{"compound": "SbAsI6", "space_group": "R3", "system": "sheet, 1 layer", "method": "r2SCAN+rVV10", "ionization energy [eV]": 6.23}
{"compound": "diamond cubic silicon", "system": "(110) surface plane, 9.6 Å slab, dangling bonds saturated with H", "method": "HSE06", "ionization energy [eV]": 5.12}
{"compound": "monoclinic Ga2AlP2As", "space_group": "Cm, No. 8", "system": "(010) surface plane, d_slab = 7.8 Å", "method": "HSE06", "ionization energy [eV]": 5.82}
{"compound": "orthorhombic Ga2AlP3", "space_group": "Imm2, No. 44", "system": "(100) surface plane, d_slab = 3.9 Å", "method": "PBE", "ionization energy [eV]": 5.63}
{"compound": "CdI2-type hafnium disulphide", "system": "2D sheet, 1L nanosheet", "method": "r2SCAN+rVV10", "ionization energy [eV]": 6.67}
{"compound": "3R-tungsten disulphide", "system": "2D sheet, 4L", "lab value": "WS2 (R3m): ionisation energy 5.74 eV (film, 1 layer)", "method": "PBE+D3(BJ)", "remark": "doubtful", "ionization energy [eV]": 4.90}
{"compound": "monoclinic ordered Mg0.25Cd0.25Zn0.5Te", "space_group": "Cm, No. 8", "system": "(010) surface plane, d_slab = 8.8 Å", "method": "PBE0@PBE", "ionization energy [eV]": 6.23}
{"compound": "rhombohedral Ga2NAs", "space_group": "R3m, No. 160", "system": "(11-20) surface plane, d_slab = 7.3 Å", "method": "revPBE+D3(BJ)", "ionization energy [eV]": 4.83}
{"compound": "orthorhombic ordered In0.5Ga0.5S0.5Te0.5", "space_group": "Pmn21, No. 31", "system": "(100) surface plane, d_slab = 8.2 Å", "method": "PBEsol", "ionization energy [eV]": 5.41}
{"compound": "monoclinic Bi3SbTe6", "space_group": "Pm, No. 6", "system": "2D sheet, 1L nanosheet", "method": "PBE+D3(BJ)", "ionization energy [eV]": 5.20}
{"compound": "PtTe2", "space_group": "P-3m1", "system": "(10-10) surface, 3.5 Å film", "method": "PBE", "ionization energy [eV]": 4.33}
{"compound": "rhombohedral AlBN2", "space_group": "R3m, No. 160", "system": "(11-20) surface plane, d_slab = 4.3 Å", "method": "r2SCAN", "ionization energy [eV]": 4.97}
{"compound": "rhombohedral NaBiSe2", "space_group": "R3m, No. 160", "system": "(11-20) surface plane, d_slab = 9.8 Å", "method": "PBE", "ionization energy [eV]": 5.18}
{"compound": "w-aluminum nitride", "system": "(10-10) surface plane, d_slab = 16.2 Å", "lab value": "AlN (P63mc): ionisation energy 9.5 eV (air-exposed epitaxial film, unchanged after sputter and anneal, synchrotron ARUPS)", "method": "PBEsol+D3", "ionization energy [eV]": 5.69}
{"compound": "GaAl2AsSb2", "space_group": "Imm2", "system": "(100) surface, 8.5 Å film", "method": "HSE03", "ionization energy [eV]": 5.25}
{"compound": "KBiS2", "space_group": "R-3m", "system": "(11-20) surface, 10.4 Å film", "method": "PBE", "ionization energy [eV]": 4.39}
{"compound": "cubic gallium antimonide", "system": "(110) surface plane, d_slab = 6.6 Å", "lab value": "ionisation energy 4.76 eV (single crystal, (110) face, photoelectric threshold)", "method": "LDA", "ionization energy [eV]": 4.83}
{"compound": "trigonal SnSi2", "space_group": "P3m1, No. 156", "system": "(11-20) surface plane, 8.2 Å slab, dangling bonds saturated with H", "method": "PBEsol", "ionization energy [eV]": 4.62}
{"compound": "PbSnS2", "space_group": "Amm2", "system": "(010) surface, 10.2 Å film", "method": "HSE06@PBE", "ionization energy [eV]": 5.23}
{"compound": "orthorhombic BiSbSe3", "space_group": "Pnma, No. 62", "system": "(100) surface plane, d_slab = 11.6 Å", "method": "r2SCAN", "ionization energy [eV]": 5.54}
{"compound": "monoclinic Hf2ZrSe6", "space_group": "C2/m, No. 12", "system": "2D sheet, 1L nanosheet", "method": "LDA", "ionization energy [eV]": 5.64}
{"compound": "Al2O3 (aluminum oxide)", "system": "slab cut parallel to the (100) plane, thickness ≈ 12 Å", "method": "PBEsol", "ionization energy [eV]": 6.94}
{"compound": "orthorhombic ordered ScTa0.5Nb0.5O4", "space_group": "Immm, No. 71", "system": "(001) surface plane, d_slab = 3.4 Å", "method": "PBE", "ionization energy [eV]": 6.37}
{"compound": "rhombohedral ordered In0.5Ga0.5S0.5Se0.5", "space_group": "R3m, No. 160", "system": "2D sheet, 3L", "method": "LDA", "remark": "doubtful", "ionization energy [eV]": 5.10}